Simulation summary

ordered ZnS$_{0.5}$Se$_{0.5}$ (space group #156), -3% biaxial strain parallel to (0001) by PBE0 → calculated band gap 2.95 eV
ordered W$_{0.5}$Mo$_{0.5}$Se$_2$ (space group #187), +1.2% biaxial strain parallel to (0001) by GFN1-xTB (tight binding) → calculated band gap 0.90 eV; vs experiment: W0.5Mo0.5Se2 (monolayer, P63/mmc): optical gap = 1.57 eV (monolayer, 300 K, photoluminescence)
cesium thallium trichloride (CsTlCl$_3$) (space group #225), -1% biaxial strain parallel to (001) by r2SCAN → volume 34.2 Å³ per atom
ScAlO3 (space group R3c) by rigid-ion Morse (force field) (remark: without LO-TO splitting) → highest zone-center phonon 827 cm⁻¹
GeBiGaSe$_4$ (space group #119) by optB88-vdW → formation energy -0.21 eV per atom
trinickel tellurate (Ni$_3$TeO$_6$) (space group #146), -2% biaxial strain parallel to (0001) by SCAN → largest spin moment on one atom 1.671 μB; vs experiment: unstrained Ni3TeO6 (R3): ordered moment = 2.03 μB (for Ni, neutron powder diffraction)
SnAgNaBaSe$_4$ (space group #5), at 4 GPa by PBEsol0 → calculated band gap 2.20 eV
Fe$_2$Si$_3$ (space group #116), +0.75% biaxial strain parallel to (001) by PBEsol → lattice constant a 5.315 Å, lattice constant c 8.332 Å, density 5.531 g/cm³, mean distance to the nearest neighbour 2.206 Å, shortest distance from Si to its first shell of neighbours 2.190 Å, longest distance from Si to its first shell of neighbours 2.440 Å
Cr$_2$YKO$_6$ (space group #123) by PET-OMat-S (machine-learned potential) → bulk modulus 156 GPa
W$_2$CoTa (space group #216), (001) plane strained biaxially by +3%, remaining dimensions unchanged by SevenNet-0 (machine-learned potential) (remark: not the ground state) → energy relative to the unstrained cell 45.68 meV/atom, mean in-plane stress, positive in tension 14.65 GPa
gallium monophosphide (GaP), nanosheet by PET-OMAD-S (machine-learned potential) (remark: without LO-TO splitting) → highest zone-center phonon 438 cm⁻¹
HfZrSi4 (space group P2/c) by PBEsol → density 6.620 g/cm³, mean distance to the nearest neighbour 2.629 Å, lattice constant a 4.961 Å, lattice constant b 8.900 Å, lattice constant c 4.962 Å, β of the conventional cell 119.0 °
CoFe (space group #221), in the TiCo lattice by PBE → bulk modulus 91 GPa; vs experiment: unstrained CoFe (Pm-3m): bulk modulus = 188 GPa (300 K)
SnNiCuAg (space group #216) by WC → density of states within about 0.2 eV of the Fermi level 0.400 states/eV per atom, mean Fermi velocity 8.248 10⁵ m/s
PbSnSSe, nanosheet, under an in-plane biaxial strain of -0.75% by revPBE → calculated band gap 1.27 eV
Zr$_2$LaKO$_6$ (space group #121), +1.2% biaxial strain parallel to (001) by SevenNet-l3i5 (machine-learned potential) → energy relative to the unstrained cell 3.265 meV/atom, mean in-plane stress, positive in tension 3.006 GPa
ordered W$_{0.25}$Mo$_{0.75}$S$_2$ (space group #44), +1.6% biaxial strain parallel to (010) by vdW-DF-cx → hole mass (harmonic mean over directions) 0.610 m_e
elemental ruthenium (Ru), (0001) plane strained biaxially by +1%, remaining dimensions unchanged by optB88-vdW → density of states within about 0.2 eV of the Fermi level 0.849 states/eV per atom, mean Fermi velocity 6.564 10⁵ m/s, energy relative to the unstrained cell 6.258 meV/atom, mean in-plane stress, positive in tension 6.839 GPa
GaB$_5$N$_4$P$_2$ (space group #38), at 4.5 GPa by PBE+D3(BJ) → longest distance from P to its first shell of neighbours 1.790 Å, change in volume -9.267 %
6H-carborundum, P63mc configuration 2 prior to optimization by GW (G₀W₀@PBE) → calculated band gap 2.92 eV; vs experiment: band gap = 3.05 eV (6H)
ordered Sn$_{0.125}$Si$_{0.875}$ (space group #156), uniaxial strain ∥ [0001]: +2.4% by GFN1-xTB (tight binding) → volume 23.3 Å³ per atom
Fe3Co4Pt (space group Cmmm) by PBEsol → density of states within about 0.2 eV of the Fermi level 0.642 states/eV per atom, spin polarisation near the Fermi level -44.80 %, largest spin moment on one atom 2.745 μB
TaRu11 (space group R32) by GFN1-xTB (tight binding) (remark: without LO-TO splitting) → highest zone-center phonon 212 cm⁻¹
TiZrHfN$_3$ (space group #156), uniaxial strain ∥ [0001]: +1% by PBE → lattice constant a 3.159 Å, lattice constant c 7.788 Å, density 8.871 g/cm³, mean distance to the nearest neighbour 2.215 Å, shortest distance from N to its first shell of neighbours 2.163 Å, longest distance from N to its first shell of neighbours 2.313 Å